First-principles data

Heusler Co₂NbGa, double counting: fixed, kelvin: 600; PBEsol+DMFT at 600 K with a fixed double counting, paramagnetic; DMFT-calculated electronic gap of the paramagnet 0.0 eV; DMFT mass enhancement 2.0; DMFT Sommerfeld coefficient C_el/T per formula unit 28.5 mJ/(mol K²); largest long-lived local moment along one axis in paramagnetic DMFT 0.6 μB; largest unscreened (instantaneous) local moment along one axis within DMFT 1.69 μB
Cs₂PbCu₄S₄ [C2/m, no. 12]; DD-r2SCANH with spin-orbit coupling; difference between the lowest direct and fundamental band gaps (E_dir − E_g) in DD-r2SCANH 0.15 eV
Li8Sb2O8(O2) [P-1]; hybrid DFT (HSE06); theoretical band gap 4.96 eV
TlLaO₂ [P-3m1, no. 164]; hybrid DFT (HSE06); theoretical lowest direct bandgap 2.89 eV
Li2AlO2F [P-3m1]; DFT (r2SCAN); density 3.20 g/cm^3; E_compound − E_competing phases 0 meV atom⁻¹; cohesive energy per atom 5.25 eV atom⁻¹
CsBiO₂ [P2₁/c, no. 14]; r2SCAN+rVV10; net magnetic moment μ 0.00 μ_B/atom
ThOSe [P4/nmm, no. 129]; DFT-PBE; theoretical band gap 0.79 eV [measured: band gap = 1.65 eV (single crystal, single-crystal optical absorption)]
HoOCl [P4/nmm]; DFT-PBE; density 7.05 g/cm^3; E_compound − E_competing phases 53 meV atom⁻¹
ZrNi₃Be₂ [P-62m, no. 189]; DFT (r2SCAN); G-modulus 51 GPa; Young's modulus (Y) 139 GPa
IrBi₂ [Pnma, no. 62]; DFT (r2SCAN); density 12.71 g/cm^3; cohesive energy per atom 3.87 eV atom⁻¹; DOS(E_F) 0.516 per eV per atom
Tl3ErBr6 [C2]; r2SCAN+rVV10; density 5.57 g/cm^3; E_compound − E_competing phases 39 meV atom⁻¹
LiBi2FeS5 [P2/m]; DFT (r2SCAN); V/N 24.3 Å^3/atom
Mo2Co3Si [P63/mmc]; DFT (r2SCAN); density 9.22 g/cm^3; E_compound − E_competing phases 28 meV atom⁻¹; cohesive energy per atom 5.20 eV atom⁻¹; DOS(E_F) 1.00 per eV per atom
Fe3CoSi4 [R3]; DFT (r2SCAN); largest atomic magnetic moment 1.14 μB; net magnetization 0.43 T; magnitude of the spin polarisation of the Fermi-level density of states 71 %
CuCr3V2S8 [Cm]; DFT (r2SCAN); largest atomic magnetic moment 2.73 μB; net magnetization 0.00 T; energy of the lowest non-ferromagnetic order relative to the ferromagnetic state -18 meV per magnetic atom
ZrNBr [P-3m1, no. 164]; r2SCAN+rVV10; density 5.21 g/cm^3; E_compound − E_competing phases 9 meV atom⁻¹; cohesive energy per atom 6.02 eV atom⁻¹
Li2MnO2 [Immm]; hybrid DFT (HSE06); net magnetic moment μ 0.00 μ_B/atom
URhGe [P-62m], temperature: 1200; PET-OMat, by classical dynamics; mean linear thermal expansion coefficient from 300 to 1200 K by molecular dynamics with a universal interatomic potential 13.6 10⁻⁶/K
Li₃SbS₄ [I-43m, no. 217]; hybrid DFT (HSE06); V/N 20.0 Å^3/atom
SrMgBi [I4/mmm, no. 139], treated as non-magnetic; DFT (r2SCAN); formation enthalpy -0.74 eV atom⁻¹
BiOF [I4mm, no. 107]; DFT-PBE; formation enthalpy -1.75 eV atom⁻¹
NdCoGa [Pnma, no. 62]; DFT-PBE; G-modulus 37.6 GPa; Young's modulus (Y) 98 GPa
MnI₂ [I-42d, no. 122]; r2SCAN+U+rVV10; largest atomic magnetic moment 4.50 μB; net magnetization 0.00 T; energy of the lowest non-ferromagnetic order relative to the ferromagnetic state -32.6 meV per magnetic atom [measured: MnI2 (CdI2 type, P-3m1): ordered moment = 4.6 μB (for Mn, helimagnetic phase)]
NaCuNiF₆ [R3, no. 146]; r2SCAN+U; V/N 11.9 Å^3/atom
HB3O5 [Pca21]; G0W0@r2SCAN; theoretical min. direct gap (G0W0, incl. SOC) 11.51 eV; theoretical E_g,dir − E_g (G0W0+SOC) 0.00 eV
Rb₃AgC₄ [R-3m, no. 166]; DD-r2SCANH with spin-orbit coupling; theoretical band gap 5.57 eV
La2MnCrO6 [P21/c]; r2SCAN+U; formation enthalpy -3.08 eV atom⁻¹
Na₃AlCr₂O₆ [Cm, no. 8]; DFT-PBE; density 3.97 g/cm^3; E_compound − E_competing phases 59 meV atom⁻¹; cohesive energy per atom 4.87 eV atom⁻¹
MgHfN₂ [R-3m, no. 166]; DFT (r2SCAN); density 8.54 g/cm^3; E_compound − E_competing phases 13 meV atom⁻¹; cohesive energy per atom 6.08 eV atom⁻¹
VRe2Al [Fm-3m]; DFT (r2SCAN); net magnetic moment μ 0.00 μ_B/atom
cubic LaOF [F-43m, no. 216]; DFT (r2SCAN); theoretical band gap 5.32 eV
LaAcFe₂O₆ [R-3, no. 148]; r2SCAN+U; density 7.66 g/cm^3; E_compound − E_competing phases 6 meV atom⁻¹